DFT results

alpha-MgCl2 (R-3m), +3% biaxial strain in the (0001) plane, other dimensions held by MS2 → computed electronic band gap 6.03 eV; vs experiment: unstrained MgCl2 (R-3m): band gap 9.2 eV
Ta2O5 (Pmm2), -1.6% biaxial strain in the (001) plane by DFT (LDA) → maximum distance from Ta to its first-shell neighbors 2.235 Å, lattice strain perpendicular to the (001) planes 1.086 %
SrCr2As2 (I4/mmm) by SCAN → magnetic moment per atom 0.00 μB per atom
WHfS4 (Cmmm) by DFT-PBEsol → ΔE_f -0.88 eV per atom
NbMo (Cmmm) by DFT-PBE → volume per atom 16.8 Å³/atom
m-zirconia, -1.5% equibiaxial strain in (010) by PET-OMat-S (machine-learned potential) → elastic strain energy 3.747 meV/atom, mean biaxial stress (tension positive) -3.072 GPa
VPt3SSe7 (P3m1) by DFT (LDA) → magnetic moment per atom 0.12 μB per atom
rock-salt HfN (Fm-3m) by PET-MAD-S 1.6 (machine-learned potential) → bulk modulus B 232 GPa; vs experiment: bulk modulus 306 GPa (rock salt)
aluminum phosphate (AlPO4) (I-4), ε_[110] = +1.2%, uniaxial by AM05 → volume per atom 14.9 Å³/atom; vs experiment: unstrained AlPO4 (P3121): volume 12.86 Å³/atom (diffraction)
Mg2AsCl (P3m1), +2.4% equibiaxial strain in (0001) by r2SCAN+D3(BJ) → lowest zone-centre optic mode frequency (negative when imaginary) 71.94 1/cm
cadmium chloride (CdCl2) (P-4m2) by PBE+D2 → computed electronic band gap 2.94 eV; vs experiment: CdCl2 (R-3m): band gap 6.4 eV (single crystal, near-normal-incidence reflectance)
pyrite-type CdSe2 by DFT-PBEsol → mass per unit volume 6.201 g/cm^3, mean nearest-neighbour distance 2.519 Å, lattice constant a 6.616 Å, average Cd-site bond length (6 nearest neighbors) 2.795 Å; vs experiment: a = 6.615 Å
CaZn2Cu3 (Cmmm), ε_[100] = +3%, uniaxial by DFT-r2SCAN → volume per atom 15.9 Å³/atom
InGa2Al3N6 (Cm), +1.2% equibiaxial strain in (010) by DFT-PBE → elastic strain energy 3.656 meV/atom, mean biaxial stress (tension positive) 4.215 GPa
YHg (Fm-3m) by DFT (LDA) → density of electronic states g(E) within roughly 0.2 eV on either side of the Fermi level 1.275 states/eV per atom, ⟨v_F⟩ 3.977 10⁵ m/s, energy relative to the CsCl-type phase 276.7 meV/atom
κ-Hf9W4S, +2% equibiaxial strain in (0001) by MACE-MPA-0 (machine-learned potential) → volume per atom 20.3 Å³/atom